Crystal	Space group	Case	Method	Result	measured
Ni6SiO8	Fm-3m	-	DFT-r2SCAN	calculated density 6.01 g/cm3; energy of cohesion 5.21 eV per atom	-
hexagonal BaO$_3$Pd	P6$_3$cm	-	DFT-HSE06	mean atomic volume 15.1 A^3/atom	-
calcite-type AlBO$_3$	R$\bar{3}$c	-	DFT-HSE06	mean atomic volume 7.9 A^3/atom	volume 7.91 Å³/atom (diffraction)
CsScIBr3	P21/c	-	DFT-HSE06	mean atomic volume 43.9 A^3/atom	-
Na3SbTe3	R3c	-	r2SCAN+rVV10	computed minimum direct energy gap 1.82 eV	-
orthorhombic B$_2$K$_2$OS$_4$	Pbcn	-	DFT-HSE06	mean atomic volume 26.8 A^3/atom	-
HgZn2S3	Imm2	wavelength: 405, thickness: 500, diameter: 20, bias: 1.2, gap: HSE06, bands: semilocal	a photodiode's simulation (drift-diffusion, with HSE06's gap and AMSET on r2SCAN's bands)	quantum efficiency at a wavelength of 405 nm 99 %; photocurrent density at saturation 6177.1 A/cm²	-
hexagonal HfO$_3$Zr$_2$	P$\bar{6}$2m	-	DFT-HSE06	computed band gap 0.00 eV	-